Lu4(Te4O10)(SO4)4 (P-1): calculated and measured properties

Volume
- lab: 14.28 Å³/atom (100 K, diffraction)
- calculated, r2SCAN: 14.55 Å³/atom